We ran RPBE on AlB2-type B$_2$Cr [P6/mmm] (pressure: 4 GPa) and found that its theoretical band gap is 0.00 eV. Experiment gives B2Cr (P6/mmm) at ambient pressure a band gap of 0 eV (a metal, no gap).
When rhombohedral BiFe$_2$LaO$_6$ [R32] (AFM stacking of FM (0001) layers) is calculated with DFT (PBE), the largest spin moment on one atom is 3.783 μB.
We ran r²SCAN+rVV10 on orthorhombic IrNiSi$_2$ [Pmn2$_1$] and found that its density of states within about 0.2 eV of the Fermi level is 0.156 states/eV per atom.
We ran revTPSS on InGaAlP3 [P3m1] and found that its theoretical smallest direct gap is 1.166 eV.
We ran DFT (PBE) on orthorhombic Cs$_2$Se$_2$Te [Cmc2$_1$] (uniaxial [010] strain of +1.6%) and found that its volume is 41.5 Å³/atom.
When monoclinic AlGaNP [Pm] is calculated with DFT (PBEsol), the density is 3.942 g/cm³, the mean distance to the nearest neighbour is 2.029 Å, the lattice constant a is 4.806 Å, the lattice constant b is 3.479 Å, the lattice constant c is 7.140 Å and the β of the conventional cell is 90.26 °.
When orthorhombic CaO$_3$ [Pmm2] is calculated with SevenNet-0 (machine-learned potential) (remark: doubtful: it relaxed to a cell whose proportions differ from the given one's by over 8%), the lowest optical phonon at the zone centre (negative if imaginary) is -682.2 cm⁻¹.
We ran Tersoff (force field) on GeSi5 [I-4m2] (-2.25% biaxial strain in the (001) plane, other dimensions held) and found that its energy relative to the unstrained cell is 14.39 meV/atom and its mean in-plane stress, positive in tension is -5.254 GPa.
When orthorhombic AsGa$_2$P [Ima2] is calculated with PET-OMAD-S (machine-learned potential), the formation energy is -0.35 eV/atom.
When tetragonal Eu$_4$O$_{10}$Ti$_3$ [I4/mmm] is calculated with PBE+U, the lattice constant a is 3.942 Å and the lattice constant c is 28.27 Å. Experimentally, it has a = 3.9, c = 28.1 Å (Sr4Ti3O10 type).
We ran EAM (force field) on ZrTi2 [I4/mmm] (remark: doubtful: it relaxed to a cell whose proportions differ from the given one's by over 8%) and found that its volume is 19.3 Å³/atom.
We ran DFT (PBEsol) on trigonal Eu$_3$O$_2$S [P$\bar{3}$m1] and found that its density of states within about 0.2 eV of the Fermi level is 1.418 states/eV per atom, its spin polarisation near the Fermi level is 90.99 % and its largest spin moment on one atom is 6.559 μB.
When Na4Br3Cl [Pm-3m] (+1% biaxial strain in the (001) plane) is calculated with optB88-vdW, the volume is 26.1 Å³/atom.
We ran AM05 on rhombohedral C$_2$HfSi [R3m] (remark: doubtful) and found that its hole mass (harmonic mean over directions) is 1.238 m_e.
We ran DFT-LDA on Fe2CoNi [P2/m] and found that its magnetic moment is 1.39 μB/atom.
We ran DFT (PBEsol) on a two-dimensional structure of GeSb$_2$Te$_4$ and found that its hole mass (harmonic mean over directions) is 0.220 m_e and its mean in-plane Young's modulus of the sheet is 88.09 N/m.
When Pr2SnPb2 [P4/mbm] is calculated with DFT (PBEsol), the magnetic moment is 0.97 μB/atom.
When monoclinic Mg$_2$O$_7$P$_2$ [C2/m] (in the Mg$_2$As$_2$O$_7$ lattice) is calculated with HSE06@PBE, the theoretical band gap is 6.76 eV.
When 3R-GaSe is calculated with PBE+D3(BJ) (remark: without LO-TO splitting), the highest zone-center phonon is 309 cm-1. In experiments on GaSe (R3m), the highest zone-centre phonon is 307.4 cm⁻¹ (γ, single crystal, 298 K, A1 mode, Raman scattering).
When Hf2Ta3NbC6 [Pm] (-3% biaxial strain in the (001) plane) is calculated with r2SCAN meta-GGA, the density of states within about 0.4 eV of the Fermi level is 0.270 states/eV per atom, the energy relative to the unstrained cell is 43.24 meV/atom and the mean in-plane stress, positive in tension is -20.45 GPa.
We ran DFT (PBEsol) on NaCoCl3 [No. 63] (+0.8% biaxial strain in the (001) plane) and found that its theoretical band gap is 0.00 eV.
When hexagonal Mn$_2$SSe [P$\bar{6}$m2] (pressure: 4 GPa) is calculated with DFT (PBEsol), the magnetic moment is 1.02 μB/atom.
When NaCuSe [P4/nmm] (+0.8% biaxial strain in the (110) plane) is calculated with DFT (PBE), the energy relative to the unstrained cell is 0.360 meV/atom and the mean in-plane stress, positive in tension is 0.408 GPa.
We ran DFT (PBE) on tetragonal AsMn$_2$Ti [I4$_1$/amd] and found that its lattice constant a is 3.666 Å and its lattice constant c is 31.57 Å.
We ran r2SCAN meta-GGA on orthorhombic N$_5$Ta$_3$ [Imm2] (-3% isotropic strain within the (001) plane) and found that its volume is 11.0 Å³/atom. In the lab, unstrained N5Ta3 (Cmcm) shows a volume of 12.82 Å³/atom (diffraction).
When monoclinic Al$_2$Ga$_3$InN$_6$ [Pm] is calculated with SevenNet-l3i5 (machine-learned potential), the bulk modulus is 163 GPa.
When alpha-Bi$_2$Se$_3$ (+3% isotropic strain within the (0001) plane) is calculated with GFN1-xTB (tight binding) (remark: without LO-TO splitting), the highest zone-center phonon is 198 cm-1. As measured, unstrained Bi2Se3 (R-3m) has a highest zone-centre phonon of 172.5 cm⁻¹ (Raman).
We ran TPSS on rhombohedral S$_2$W (pressure: 0.5 GPa) and found that its theoretical band gap is 0.86 eV. In the lab, S2W (3R, R3m) at ambient pressure shows an optical gap of 2.07 eV.
When trigonal As$_3$BrCl$_2$Zn$_6$ [P31m] is calculated with PBE+D3(BJ), the density is 4.385 g/cm³, the mean distance to the nearest neighbour is 2.428 Å, the lattice constant a is 7.110 Å, the lattice constant c is 6.641 Å and the mean distance from the As site to its 4 nearest neighbours is 2.372 Å.
We ran Stillinger-Weber (force field) on trigonal S$_3$SeZn$_4$ [P3m1] and found that its volume is 20.6 Å³/atom.
We ran DFT (PBE) on trigonal Cd$_3$SeTe$_2$ [P3m1] and found that its theoretical smallest direct gap is 0.441 eV.
When rhombohedral AlLiTe$_2$ [R3m] is calculated with PBE+D3(BJ), the bulk modulus is 33 GPa.